Computed values

Ti$_2$CuAl (space group P4/mmm) by MACE-MPA-0 (machine-learned potential) (remark: without LO-TO splitting) → top zone-centre optical mode 318 cm⁻¹
L11 PtCu (space group R$\bar{3}$m), +1.5% uniaxial deformation along [0001] by SevenNet-0 (machine-learned potential) (remark: without LO-TO splitting) → top zone-centre optical mode 226 cm⁻¹
rock-salt ZrC (space group Fm-3m) by r2SCAN meta-GGA (remark: without LO-TO splitting) → top zone-centre optical mode 406 cm⁻¹ [experimental value: zone-centre TO phonon = 13 THz (zone-centre optical mode, TO and LO not distinguished)]
antiperovskite Sc$_3$InC (space group Pm$\bar{3}$m) by DFT (PBEsol) (remark: without LO-TO splitting) → top zone-centre optical mode 451 cm⁻¹
VMo$_3$N$_4$ (space group P$\bar{6}$m2) by r2SCAN meta-GGA (remark: without LO-TO splitting) → top zone-centre optical mode 589 cm⁻¹
TaNbB$_2$ (space group P$\bar{6}$m2) by DFT (PBEsol) (remark: without LO-TO splitting) → top zone-centre optical mode 609 cm⁻¹
ZnTeO$_4$ (space group P2/c) by MACE-MPA-0 (machine-learned potential) (remark: without LO-TO splitting) → top zone-centre optical mode 693 cm⁻¹
BeZnSTe (space group R3m) by DFT (PBEsol) (remark: without LO-TO splitting) → top zone-centre optical mode 472 cm⁻¹
HfMoCN (space group P3m1) by DFT (PBEsol) (remark: without LO-TO splitting) → top zone-centre optical mode 717 cm⁻¹
TaHfC2 (space group P4/mmm) by PET-OMAD-S (machine-learned potential) (remark: without LO-TO splitting) → top zone-centre optical mode 633 cm⁻¹
NaHg2 (space group P6/mmm) by DFT (PBEsol) (remark: without LO-TO splitting) → top zone-centre optical mode 127 cm⁻¹
PtCu$_3$ (space group Pm$\bar{3}$m), +1.2% uniaxial deformation along [001] by MEAM (force field) (remark: without LO-TO splitting) → top zone-centre optical mode 201 cm⁻¹
rock-salt titanium nitride, +0.8% uniaxial deformation along [111] by PET-OMAD-S (machine-learned potential) (remark: without LO-TO splitting) → top zone-centre optical mode 532 cm⁻¹
VRuSi (space group F$\bar{4}$3m) by r2SCAN meta-GGA (remark: without LO-TO splitting) → top zone-centre optical mode 283 cm⁻¹
alpha-molybdenum diboride, P = 10 GPa by DFT-LDA (remark: without LO-TO splitting) → top zone-centre optical mode 892 cm⁻¹
wurtzite silicon carbide, shear strain of +1.5% between the [0001] and [11$\bar{2}$0] directions by DFT (PBEsol) (remark: without LO-TO splitting) → top zone-centre optical mode 827 cm⁻¹ [experimental value: unstrained SiC (3C (zinc blende), F-43m): highest zone-centre phonon = 797.5 cm⁻¹ (292 K, FTIR reflectance)]
hcp yttrium, (0001) plane strained biaxially by +1% by AM05 (remark: without LO-TO splitting) → top zone-centre optical mode 159 cm⁻¹
LiAlSi (space group F-43m) by DFT (PBEsol) (remark: without LO-TO splitting) → top zone-centre optical mode 372 cm⁻¹
W2Al3 (space group I4/mmm) by PET-MAD-S 1.6 (machine-learned potential) (remark: without LO-TO splitting) → top zone-centre optical mode 348 cm⁻¹
wurtzite boron phosphide, P = 3 GPa by GFN1-xTB (tight binding) (remark: without LO-TO splitting) → top zone-centre optical mode 804 cm⁻¹ [experimental value: BP (zinc blende, F-43m) at ambient pressure: highest zone-centre phonon = 794 cm⁻¹ (300 K, Raman scattering)]
WMoC (space group I-4m2) by PET-MAD-S 1.6 (machine-learned potential) (remark: without LO-TO splitting) → top zone-centre optical mode 714 cm⁻¹
zinc-blende AlAs (space group F-43m) by GFN1-xTB (tight binding) (remark: without LO-TO splitting) → top zone-centre optical mode 338 cm⁻¹ [experimental value: highest zone-centre phonon = 363 cm⁻¹ (zinc blende, Raman)]
sphalerite (zinc sulfide), +1.5% uniaxial deformation along [001] by DFT (PBEsol) (remark: without LO-TO splitting) → top zone-centre optical mode 280 cm⁻¹ [experimental value: unstrained ZnS (F-43m): highest zone-centre phonon = 277 cm⁻¹ (Raman scattering at room temperature)]
TaAl$_2$ (space group P6/mmm) by PET-OMAD-S (machine-learned potential) (remark: without LO-TO splitting) → top zone-centre optical mode 400 cm⁻¹
CaCuSe2 (space group P4/mmm) by r2SCAN meta-GGA (remark: without LO-TO splitting) → top zone-centre optical mode 236 cm⁻¹
RuIrNiAl$_3$ (space group P4mm) by DFT (PBEsol) (remark: without LO-TO splitting) → top zone-centre optical mode 409 cm⁻¹
fluorite-type strontium chloride (space group Fm$\bar{3}$m) by DFT-LDA (remark: without LO-TO splitting) → top zone-centre optical mode 196 cm⁻¹
hcp hafnium (space group P6$_3$/mmc), P = 6 GPa by DFT-LDA (remark: without LO-TO splitting) → top zone-centre optical mode 129 cm⁻¹
ZrVC$_2$ (space group R3m) by DFT (PBEsol) (remark: without LO-TO splitting) → top zone-centre optical mode 718 cm⁻¹
CaAuAs (space group F$\bar{4}$3m) by PET-OMAD-S (machine-learned potential) (remark: without LO-TO splitting) → top zone-centre optical mode 209 cm⁻¹
hcp cadmium, P = 1 GPa by r2SCAN meta-GGA (remark: without LO-TO splitting) → top zone-centre optical mode 97 cm⁻¹
half-Heusler yttrium platinum antimonide, P = 2 GPa by DFT (PBEsol) (remark: without LO-TO splitting) → top zone-centre optical mode 192 cm⁻¹